DFT results

Q: What does DFT-PBEsol give for LuZr3 [No. 187]?
A: The bulk modulus B0 is 83 GPa.

Q: What does DFT-PBEsol give for YMoO4 [No. 15]?
A: The bulk modulus B0 is 165 GPa.

Q: What does r2SCAN+SOC give for C15 Laves phase TaV2 (-3% uniaxial strain along [110], other dimensions held)?
A: The DOS within ~0.2 eV of EF is 1.206 states/eV per atom, the elastic strain energy is 11.65 meV atom⁻¹ and the applied uniaxial stress (σ > 0 for tension) is -8.643 GPa.

Q: What does DFT-r2SCAN give for fergusonite LaNbO4 [No. 15] (+2.4% biaxial strain in the (001) plane, other dimensions held)?
A: The ⟨dNN⟩ is 1.982 Å, the shortest bond length from Nb to its first coordination sphere is 1.860 Å and the longest Nb–X distance (X = first-shell neighbor) is 1.891 Å.

Q: What does PBEsol+D3(BJ) give for NaLi3O2 [No. 224]?
A: The volume is 10 Å³/atom.

Task: estimate the BEEF-vdW result for LaHf2Ni [P4/mmm].
Answer: enthalpy of formation 0.0 eV atom⁻¹

Q: What does BEEF-vdW give for AgCu8 [No. 139] (remark: doubtful: the k-mesh, or the interpolation on it, may be too coarse)?
A: The DOS within ~0.2 eV of EF is 0.299 states/eV per atom.

Task: estimate the SOGGA11 result for Li2InGaSe4 [No. 82].
Answer: me* 0.43 m₀

Q: What does rVV10 give for Bi2GeSb2Te7 [P-3m1] (remark: doubtful: the gap is so narrow that the bands may be inverted)?
A: The me* is 0.13 m₀.

Q: What does DFT-HSE06 give for ZrSc2Pt3Pd3In3 [No. 44] (+1% biaxial strain in the (100) plane)?
A: The computed band-gap energy is 0.0 eV.

Task: estimate the DFT-PBEsol result for SrPbS2 [P4/mmm].
Answer: elastic Debye temperature θD 261.3 K

Task: estimate the DFT-r2SCAN result for Ti [No. 191] (+1.2% uniaxial strain along [1-100]).
Answer: mean transverse strain ε_trans -0.281 %

Q: What does DFT-PBEsol give for Be2HgZnTe4 [No. 25]?
A: The hole effective mass mh* harmonically averaged over directions is 0.236 m₀, the Voigt–Reuss–Hill shear modulus is 26.35 GPa, the Hill-averaged Young's modulus is 67.75 GPa, the Poisson's ratio (Hill) is 0.285 and the vL (polycrystal) is 3.739 km s⁻¹.

Q: What does DFT-r2SCAN give for K2ScH5 [No. 123]?
A: The D_calc is 1.363 g cm⁻³, the ⟨dNN⟩ is 2.216 Å, the cell parameter a is 6.336 Å, the length of lattice vector c is 3.889 Å and the ⟨d⟩ from the Sc site to its 6 NNs is 1.962 Å.

In the lab, ScSi (Cmcm) shows a = 3.988, b = 9.882, c = 3.659 Å (powder, experimental cell quoted from ICSD 42946, on the paper's own axes) and a density of 3.36 g/cm³ (CrB type).
Task: estimate the DFT-r2SCAN result for CrB-type ScSi.
Answer: cell parameter a 3.994 Å, b-axis lattice constant 9.894 Å, length of lattice vector c 3.660 Å, D_calc 3.354 g cm⁻³, ⟨dNN⟩ 2.599 Å and shortest bond length from Sc to its first coordination sphere 2.770 Å

Task: estimate the DFT-PBEsol result for Ca2SnTe3 [No. 71].
Answer: bulk modulus B0 42 GPa

Q: What does DFT-r2SCAN give for CdMgSSe [No. 160] (+1.5% biaxial strain in the (0001) plane, other dimensions held)?
A: The ⟨dNN⟩ is 2.538 Å, the shortest bond length from Cd to its first coordination sphere is 2.581 Å and the longest Cd–X distance (X = first-shell neighbor) is 2.668 Å.

In experiments on unstrained Li2O (Fm-3m), the volume is 8.22 Å³/atom (diffraction).
Task: estimate the rigid-ion Morse (force field) result for Li2O [No. 136] (+0.75% uniaxial strain along [100]).
Answer: volume 10 Å³/atom

Task: estimate the DFT-PBEsol result for Lu2CuAl3 [No. 156] (on the lattice of Y2CuAl3).
Answer: ⟨dNN⟩ 2.719 Å and ⟨d⟩ from the Lu site to its 14 NNs 3.179 Å

Task: estimate the DFT-PBEsol result for KLiCu2Br4 [I222].
Answer: computed band-gap energy 1.9 eV

Q: What does PBEsol+D3 give for Cd2PbS2Te [No. 156]?
A: The me* is 0.27 m₀.

Task: estimate the DFT (LDA) result for Pb3Si5 [No. 121].
Answer: volume 26 Å³/atom

Q: What does rSCAN give for Ti4RuPtSi4 [C2/m]?
A: The enthalpy of formation is -0.8 eV atom⁻¹.

Q: What does DSH give for scheelite CaWO4?
A: The computed minimum vertical band gap is 7.375 eV.

Q: What does BEEF-vdW give for NiAg4Sn [C2/m]?
A: The enthalpy of formation is 0.1 eV atom⁻¹.

Q: What does DFT-r2SCAN give for RbTl2NbSe4 [No. 121]?
A: The enthalpy of formation is -0.9 eV atom⁻¹.

Task: estimate the DFT-r2SCAN result for Ta6C5 [No. 12] (+1% biaxial strain in the (001) plane) (remark: without LO-TO splitting).
Answer: highest-frequency Γ mode without LO–TO splitting 719 1/cm

Task: estimate the TASK result for Ga4PAs2Sb [I-4] (-3% uniaxial strain along [110], other dimensions held).
Answer: computed band-gap energy 1.2 eV

Task: estimate the DFT-r2SCAN result for Sr3PbSe4 [P4/mmm] (+0.5% biaxial strain in the (001) plane).
Answer: cell parameter a 4.440 Å, length of lattice vector c 12.51 Å, D_calc 5.295 g cm⁻³, ⟨dNN⟩ 3.116 Å, shortest bond length from Sr to its first coordination sphere 3.100 Å and longest Sr–X distance (X = first-shell neighbor) 3.152 Å

Q: What does SCAN give for TaVMoRu [No. 216]?
A: The DOS within ~0.2 eV of EF is 0.401 states/eV per atom.

Task: estimate the r2SCAN+D3(BJ) result for zinc-blende BeTe (+2.4% biaxial strain in the (110) plane, other dimensions held).
Answer: elastic strain energy 10.87 meV atom⁻¹ and direction-averaged in-plane stress σip (positive for tension) 3.422 GPa

Q: What does DFT-HSE06 give for GePb2Si2C4Sn [No. 1] (-0.5% uniaxial strain along [001])?
A: The cell parameter a is 5.092 Å, the b-axis lattice constant is 6.038 Å, the length of lattice vector c is 6.154 Å, the D_calc is 7.400 g cm⁻³, the ⟨dNN⟩ is 2.046 Å and the shortest bond length from Sn to its first coordination sphere is 2.188 Å.